DFT results

Calculations on rock-salt PbTe (Fm-3m) with r²SCAN yield a volume of 34.9 Å³ per atom. In experiments on it, the volume is 33.73 Å³/atom (diffraction).
With r²SCAN+U, we obtain for MnOF2 (I4/mcm) a volume of 12.9 Å³ per atom.
Calculations on GaPO4 (I-4) with r²SCAN yield a volume of 14.9 Å³ per atom. In the lab, GaPO4 (P3121) shows a volume of 12.74 Å³/atom (293 K, diffraction).
Calculations on HfBe (Pm-3m) with r²SCAN yield a volume of 15.1 Å³ per atom.
Calculations on CuNi2(CN)3 (Cmc21) with GGA-PBEsol yield a volume of 10.7 Å³ per atom.
Calculations on VO2 (P-62c) with r²SCAN+U yield a volume of 19.4 Å³ per atom. When VO2 (P21/c) is measured, the volume is 9.84 Å³/atom (diffraction).
With r²SCAN+U, we obtain for CuCoO(PO4) (Imma) a volume of 10.7 Å³ per atom.
Calculations on TlTe (I4/mcm) with r²SCAN+rVV10 yield a volume of 32.6 Å³ per atom. Experiment gives TlTe (I4/mcm) a volume of 32.37 Å³/atom (diffraction).
With HSE, we obtain for sulvanite-type Cu3NbS4 a volume of 21.5 Å³ per atom. As measured, Cu3NbS4 (P-43m) has a volume of 20.80 Å³/atom (294 K, diffraction).
With r²SCAN, we obtain for Ra2YPaO6 (I4/m) a volume of 17.3 Å³ per atom.
With rev-vdW-DF2, we obtain for Si3I6Cl2 (C2) a volume of 37.8 Å³ per atom.
Calculations on Tb3V2B10 (P6/mmm) with GGA-PBE yield a volume of 10.2 Å³ per atom.
With HSEsol, we obtain for TlAlSe2 (I-42d) a volume of 27.3 Å³ per atom.
With r²SCAN+U, we obtain for Co2VO4 (Cm) a volume of 10.6 Å³ per atom.
With r²SCAN, we obtain for CaPt3B (P4mm) a volume of 15.7 Å³ per atom.
Calculations on BaSnCl6 (P63/m) with r²SCAN+rVV10 yield a volume of 29.4 Å³ per atom.
Calculations on ScHfTi2N5 (Cm) with r²SCAN yield a volume of 11.6 Å³ per atom.
Calculations on CsTiCl3 (Cmcm) with r²SCAN+rVV10 yield a volume of 27.1 Å³ per atom.
With r²SCAN+rVV10, we obtain for K3Mo2O7Br (P63/mmc) a volume of 18.1 Å³ per atom.
Calculations on Rb2PdCr9S16 (P1) with r²SCAN yield a volume of 19.1 Å³ per atom.
With r²SCAN, we obtain for Gd3MgH8 (Pm-3m) a volume of 11.5 Å³ per atom.
Calculations on Pb2TiTcO6 (Amm2) with r²SCAN+U yield a volume of 12.6 Å³ per atom.
Calculations on CsLiZrF6 (P312) with r²SCAN yield a volume of 18.6 Å³ per atom.
Calculations on La4AsP2 (Cmc21) with r²SCAN yield a volume of 29.8 Å³ per atom.